First-principles data

1. zinc-blende BAs: mBEEF theoretical band gap 1.61 eV [lab value: band gap = 1.82 eV (cubic (zinc blende), single crystal, 300 K, UV-visible absorption)]
2. In2PbCl6 [R3, no. 146]: DFT (PBEsol) theoretical band gap 2.53 eV
3. CdI2-type ZrTe2, +4.5% uniaxial deformation along [1-100], cell otherwise fixed: r²SCAN+rVV10 theoretical band gap 0.00 eV
4. Al2PSb [Pmc21, no. 26], at 6 GPa: DD-RSH-CAM theoretical band gap 1.36 eV
5. AuCu3Li4 [P4/mmm, no. 123]: SG4 theoretical band gap 0.00 eV
6. Cd4Hg2STe5 [P3m1, no. 156], +2% equibiaxial strain in (0001), other strain components zero: M08-HX theoretical band gap 2.52 eV
7. LaPd3Au2 [P6/mmm, no. 191], cell parameters taken from SrPd3Au2: MS-B86bl theoretical band gap 0.00 eV
8. β-BeO, +2.4% equibiaxial strain in (100), other strain components zero: HSE06 hybrid DFT theoretical band gap 8.58 eV [lab value: unstrained BeO (P63mc): band gap = 10.59 eV (ground-state structure, not zinc-blende; at Γ)]
9. ScAlN2 [P-4m2, no. 115], +1% (001) biaxial strain: SCAN theoretical band gap 2.44 eV
10. chalcopyrite ZnGeAs2, +1.2% (110) biaxial strain: DFT (PBEsol) (remark: doubtful: the gap is so narrow that the bands may be crossed or inverted) theoretical band gap 0.05 eV [lab value: unstrained ZnGeAs2 (chalcopyrite, I-42d): band gap = 1.15 eV (300 K)]
11. Ga3Al2BN6 [P3m1]: HSE06 hybrid DFT theoretical band gap 3.89 eV
12. CaCuF4 [P21/c, no. 14]: MVS theoretical band gap 1.67 eV